| crystal | symmetry | case | experimental value | theory | remark | result |
|---|---|---|---|---|---|---|
| ZrCo5 | F-43m | neutral Zr vacancy, 24-atom simulation cell | - | PBEsol+DMFT | - | largest lasting magnetic moment of any d shell in the paramagnetic regime 1.551 Bohr magnetons; instantaneous d-shell moment (maximum over sites) 1.865 Bohr magnetons |
| BaNiO3 | P63mc | Ba-site Cs, 1-in-6 replacement | - | GGA-PBEsol | - | substitution energy 4.46 eV |
| InGaP2 | P-4m2 | Ga-site Al (site 3 of 3), 1-in-8 replacement | - | r²SCAN | - | substitution energy -0.44 eV |
| Hf2Cr3Ir | P63/mmc | neutral Hf vacancy, supercell size: 36 atoms, reference: pure elements | - | HSE | doubtful: it includes the strain energy of another functional's geometry | energy of formation 4.28 eV |
| Ba3SrTa2O9 | P-3m1 | Ba-site Rb (12-fold site), 11.1% Rb substitution | - | HSE | - | theoretical widest gap in the density of states around EF 4.400 eV; theoretical HOMO-LUMO gap 0.043 eV; total magnetic moment per cell 1 Bohr magnetons; highest spin magnetic moment among all atomic sites 0.120 Bohr magnetons |
| SrMg2PtSi | I4mm | - | - | GGA-PBEsol | - | mean atomic volume 21.8 A^3/atom |
| Ni | Fm-3m | - | ordered moment = 0.6 μB (fcc, for Ni, 0 K, neutron diffraction) | r²SCAN | - | density of states within about 0.2 eV of the Fermi energy 1.290 states/eV per atom; mean Fermi velocity ⟨vF⟩ 3.403 10⁵ m/s; spin polarisation of the electronic states near the Fermi level -78.05 %; highest spin magnetic moment among all atomic sites 0.734 Bohr magnetons |
| wurtzite-derived MgGeN2 | - | Ge-site Be, 1-in-8 replacement | MgGeN2 (Pna21): band gap = 4.28 eV (film, optical transmittance) | mBEEF | - | theoretical widest gap in the density of states around EF 2.682 eV; theoretical HOMO-LUMO gap 0.315 eV |
| In2GaAl2BAs6 | Cm | - | - | PET-OMAD-S (machine-learned potential) | - | bulk modulus B 66 GPa |
| Ba5AgZn4 | P4/mmm | - | - | GGA-PBEsol | - | C33 41.41 GPa; C44 17.56 GPa; ν (Hill average) 0.234; longitudinal acoustic velocity (polycrystalline average) 2.912 km s⁻¹; polycrystalline shear wave velocity 1.716 km s⁻¹; Debye temperature from elastic constants 178.6 K |
| AgAl6 | R-3m | - | - | GGA-PBEsol | - | density of states within about 0.4 eV of the Fermi energy 0.339 states/eV per atom |
| NiAs-type AlAs | P63/mmc | Al-site Cd, 1-in-24 replacement | - | HSE | - | density of states within about 0.4 eV of the Fermi energy 0.207 states/eV per atom |